Formula	Symmetry	Case	Functional	Calculated band gap [eV]	experimental value
tetragonal LiSrSb	P4/nmm, tetragonal	on the lattice of LiBaSb	r2SCAN	1.3	-
NaGaAs	C2/m	at 3 GPa	HSE06	0.8	-
orthorhombic MoAl2	Cmmm, orthorhombic	on the lattice of TaAl2	HSE06	0.0	unstrained MoAl2 (phase not stated): band gap = 0 eV (metallic, no gap)
NaLiZnS2	P3m1	-	GW (G₀W₀@PBE)	3.5	NaLiZnS2 (alloy, P-3m1): band gap = 3.41 eV (UV-Vis transmission)
Ti3PtS3Se5	P3m1	-	LDA	0.0	-
cubic HfAuCd2	F-43m, cubic	-	PBEsol	0.0	-
γ-TiCu	P4/nmm	+3% biaxial strain in the (110) plane	r2SCAN-L	0.0	-
trigonal HfZrMoTe6	P3m1, trigonal	-	optPBE-vdW	0.0	-
rhombohedral Ti2GeC	R3m, rhombohedral	-	r2SCAN-L	0.0	Ti2GeC (P63/mmc): band gap = 0 eV (a metal, no gap)
hexagonal La3CuSnSe7	P63, hexagonal	-4.5% uniaxial strain along [11-20], other dimensions held	r2SCAN	1.5	-
tetragonal ordered ZnSe0.5Te0.5	I-42d, tetragonal	-	mBEEF	1.7	ZnSe0.5Te0.5 (alloy, F-43m): band gap = 2.12 eV
ZrV2CuN	P4/mmm	-	HSE06	0.0	-
orthorhombic TiMoCu2	Imm2, orthorhombic	-	HSE06	0.0	-
cubic HgF2	Fm-3m, cubic	-	TPSS	1.1	-
NiPdAg2O4	P2/m	-	vdW-DF-cx	0.0	-
N2O	Pnma	at 1 GPa	evGW0@PBEsol	10.9	-
rhombohedral KNbO3	R3m	-	HSE06	3.9	-
rhombohedral CdSnO3	-	-1.5% uniaxial strain along [11-20]	evGW0@r2SCAN	2.7	unstrained CdSnO3 (ilmenite, R-3): band gap = 3.07 eV
orthorhombic La2CP3	Imm2, orthorhombic	-	r2SCAN	0.0	-
inverse perovskite Sc3AlC	-	-	HISS	0.0	-
hexagonal ScZrN	P-6m2, hexagonal	+0.75% biaxial strain in the (11-20) plane	HSE06	0.0	-
MgScNiCu	F-43m	-	HSE06	0.0	-
tetragonal CaWO4	I41/a, tetragonal	+1.5% biaxial strain in the (001) plane	mBJ	5.2	-
cubic Ti2TaSn	Fm-3m, cubic	-	HSE12	0.0	-